Computed values

crystal, symmetry, measured, method, calculated band gap [eV]
NaCl-type cuprous chloride, -, CuCl (F-43m): band gap 3.4 eV, hybrid DFT (HSE06), 2.33
K3CuAu2As2, "C2/m, No. 12", -, r2SCAN+rVV10, 0.94
PbS, Cmcm, PbS (Fm-3m): band gap 0.4 eV (298 K), hybrid DFT (HSE06), 1.64
TiSn6F16, "C2/c, No. 15", -, r2SCAN+rVV10, 2.61
NaCdSb, "Pnma, No. 62", -, hybrid DFT (HSE06), 0.57
PdGeS3, "Pmma, No. 51", -, hybrid DFT (HSE06), 2.46
Mo2Ru5BeB2, "P4/mbm, No. 127", -, DFT (r2SCAN), 0.00
K3LiAu2P2, C2/m, -, hybrid DFT (HSE06), 1.31
LiBaCl3, "P4/mbm, No. 127", -, hybrid DFT (HSE06), 5.73
Sr2SnSe4, "Fd-3m, No. 227", -, hybrid DFT (HSE06), 0.67
Rb3AuPb4H2, "Cm, No. 8", -, hybrid DFT (HSE06), 0.57
MgZn2N2, "P-3m1, No. 164", -, hybrid DFT (HSE06), 1.46